Computed values

Formula & Space group & System & Theory & Remark & Result & experiment \\
\hline
rhombohedral GeHgSe$_2$ & R3m & at the lattice parameters of SnHgSe$_2$ & r2SCAN+rVV10 & without LO-TO splitting & highest zone-center phonon frequency 206 cm⁻¹ & - \\
RbAsTe2 & R3m & - & GGA-PBEsol & - & elastic constant C13 20.76 GPa; elastic constant C33 57.89 GPa; elastic constant C44 18.76 GPa; Poisson's ratio (Hill average) 0.267; longitudinal speed of sound in a polycrystal 3.249 km/s; transverse speed of sound in a polycrystal 1.831 km/s & - \\
cubic InCu4Er & F-43m & - & GGA-PBEsol & - & volume 15.0 Å³ per atom & - \\
monoclinic ordered Ba$_{0.5}$Ca$_{0.5}$I$_{0.25}$Br$_{1.75}$ & Cm & at the lattice parameters of Sr$_2$Ca$_2$IBr$_7$ & mTASK & - & calculated smallest direct gap 6.163 eV & - \\
pyrochlore Y2Hf2O7 & Fd-3m & - & DD-RSH-CAM & - & calculated smallest direct gap 6.176 eV & - \\
CsKH2 & R3m & - & vdW-DF & - & hole mass (harmonic mean over directions) 1.029 m_e & - \\
tetragonal Sc$_6$ZnGeN$_8$ & P-42m & - & GW (G0W0@HSE06) & - & calculated smallest direct gap 3.315 eV & - \\
orthorhombic BaZnGa & Imm2 & at the lattice parameters of SrZnGa & r²SCAN & - & resistivity at 300 K 100.2 μΩ cm & - \\
orthorhombic ordered Sn$_{0.25}$Ge$_{0.5}$Si$_{0.25}$O$_2$ & Immm & - & SevenNet-l3i5 (machine-learned potential) & - & lowest optical phonon at the zone centre (negative if imaginary) -157.0 cm⁻¹ & - \\
hexagonal HfTaCSb & P-6m2 & - & r²SCAN & - & resistivity from phonons at 300 K (in the basal plane) 21.27 μΩ cm; resistivity from phonons at 300 K (along c) 33.59 μΩ cm; electron-phonon coupling constant λ 0.371; electrons' mean free path at 300 K 8.091 nm & - \\
trigonal Cu$_3$Ir$_4$Ge$_2$ & P-3m1 & at the lattice parameters of Cu$_3$Co$_4$Ge$_2$ & DFT-LDA & - & density of states within about 0.2 eV of the Fermi level 0.469 states/eV per atom & - \\
tetragonal ordered RuRh$_2$In$_{2.5}$Ga$_{0.5}$ & I4mm & uniaxially strained by +3% along [110] & HSE & - & calculated band gap 0.00 eV & - \\
monoclinic Ni$_5$Pd$_3$Ag$_2$ & C2 & - & SevenNet-l3i5 (machine-learned potential) & - & bulk modulus 162 GPa & - \\
monoclinic ordered Sc$_3$Al$_{0.5}$Ga$_{0.5}$Si$_2$ & C2/m & +1.6% biaxial strain parallel to (001) & r²SCAN & - & volume 19.2 Å³ per atom & - \\
tetragonal ScCoC$_2$ & P4/nmm & - & WC & - & density of states within about 0.2 eV of the Fermi level 0.172 states/eV per atom & - \\
tetragonal Pt$_2$AgZn & P4/mmm & - & AM05 & - & volume 14.8 Å³ per atom & - \\
monoclinic Cd3AsBr3 & Pm & - & GGA-PBEsol & - & bulk modulus 15 GPa & - \\
Li2ZnThTe4 & P2/m & - & GGA-PBEsol & - & lowest optical phonon at the zone centre (negative if imaginary) -42.79 cm⁻¹ & - \\
Rb2NaLiS2 & P-4m2 & - & GGA-PBEsol & - & bulk modulus 26 GPa & - \\
triclinic CsTaOBrF$_3$ & P1 & - & HSE06+D3(BJ) & - & calculated smallest direct gap 4.420 eV; shear modulus (Hill average) 7.67 GPa; Young's modulus (Hill average) 20.02 GPa; Poisson's ratio (Hill average) 0.305; longitudinal speed of sound in a polycrystal 2.343 km/s; transverse speed of sound in a polycrystal 1.241 km/s & - \\
Pd2InGa & Fm-3m & - & DFT-LDA & - & density of states within about 0.2 eV of the Fermi level 0.365 states/eV per atom; mean Fermi velocity 8.960 10⁵ m/s & - \\
tetragonal disodium telluride & P4/nmm & - & GGA-PBEsol & - & volume 29.3 Å³ per atom & Na2Te (Fm-3m): volume 32.60 Å³/atom (diffraction) \\
tetragonal LiAgAl$_2$Te$_4$ & I-42m & - & DFT-LDA & - & calculated band gap 1.05 eV & - \\
tetragonal Rb$_2$NaIrCl$_6$ & I4/m & - & PET-MAD-S 1.6 (machine-learned potential) & - & shear modulus (Hill average) 16.11 GPa; Young's modulus (Hill average) 40.37 GPa; elastic constant C11 48.21 GPa; elastic constant C12 20.83 GPa; elastic constant C13 13.31 GPa; elastic constant C33 54.27 GPa & - \\
monoclinic Li$_3$Ag$_2$AuF$_6$ & C2/m & - & r²SCAN & - & lowest optical phonon at the zone centre (negative if imaginary) 74.39 cm⁻¹; mean electronic relative permittivity 4.028; long-wavelength refractive index (mean over directions) 2.007 & - \\
tetragonal AlB$_4$N$_5$ & I-4m2 & at a pressure of 7.5 GPa & r²SCAN & - & lattice constant a 2.625 Å; lattice constant c 19.02 Å; density 3.554 g/cm³; mean distance to the nearest neighbour 1.601 Å; shortest distance from N to its first shell of neighbours 1.577 Å; longest distance from N to its first shell of neighbours 1.586 Å & - \\
rhombohedral ordered VGe$_{0.75}$Sn$_{0.25}$ & R3m & - & HSE12 & - & volume 17.8 Å³ per atom & - \\
rhombohedral Au$_2$SnBr$_6$ & R-3 & at a pressure of 4 GPa & r2SCAN+rVV10 & - & calculated smallest direct gap 0.713 eV & - \\
monoclinic ordered Ba$_{0.5}$Sr$_{1.5}$MgP$_2$ & Cm & - & vdW-DF3-opt2 & - & calculated band gap 1.15 eV & - \\
tetragonal TiMoCN & I-4m2 & - & GGA-PBEsol & - & calculated band gap 0.00 eV & - \\
tetragonal ordered ZnS$_{0.8}$Te$_{0.2}$ & I-4m2 & - & PET-OMAD-S (machine-learned potential) & - & lowest optical phonon at the zone centre (negative if imaginary) 50.19 cm⁻¹; mean lattice thermal conductivity at 300 K 11.95 W/(m K); lattice thermal conductivity across the c axis at 300 K 14.27 W/(m K); mean lattice thermal conductivity at 300 K with a single isotope of each element 12.56 W/(m K) & - \\
tetragonal Ca$_3$W$_2$As$_6$ & I4/mmm & - & GGA-PBEsol & - & volume 24.0 Å³ per atom & - \\